We ran r2SCAN+rVV10 on HfNCl (R-3m, #166) and found that its V/N is 17 A^3/atom.
When CsSiN2H (Immm) is calculated with r2SCAN+rVV10, the V/N is 17 A^3/atom.
We ran r²SCAN on Mn2Ni3Sn2 (P-4m2, #115) and found that its V/N is 15 A^3/atom.
When LaIrSb (Pnma) is calculated with r2SCAN+rVV10, the V/N is 23 A^3/atom.
We ran r2SCAN+rVV10 on NaHf3Pd5 (I4mm) and found that its V/N is 18 A^3/atom.
We ran r²SCAN on HfNF (P2_1/c, #14) and found that its V/N is 12 A^3/atom.
When CsFe(CN)3 (Fm-3m) is calculated with r2SCAN+rVV10, the V/N is 17 A^3/atom.
We ran r2SCAN+rVV10 on Cs2LiSbCl6 (Fm-3m, #225) and found that its V/N is 28 A^3/atom.
When Ni2NbSe6 (P-3m1, #164) is calculated with r2SCAN+rVV10, the V/N is 20 A^3/atom.
We ran r2SCAN+rVV10 on BaGaSiH (P3m1, #156) and found that its V/N is 20 A^3/atom. Experiment gives it a volume of 21.11 Å³/atom (diffraction).
When Pb7Ge2Te10 (R-3m) is calculated with r²SCAN, the V/N is 33 A^3/atom.
We ran r2SCAN+rVV10 on Ba2MgSeO6 (Fm-3m) and found that its V/N is 12 A^3/atom.
When PbEuTe2 (P4/mmm, #123) is calculated with r2SCAN+rVV10, the V/N is 35 A^3/atom.
When PbAl2S4 (Cccm, #66) is calculated with r²SCAN, the V/N is 23 A^3/atom.
When Ba2Pa2O7 (Fd-3m, #227) is calculated with r²SCAN, the V/N is 18 A^3/atom.
We ran r²SCAN on ordered Ge0.25Si0.75O2 (P3_221, #154) and found that its V/N is 13 A^3/atom.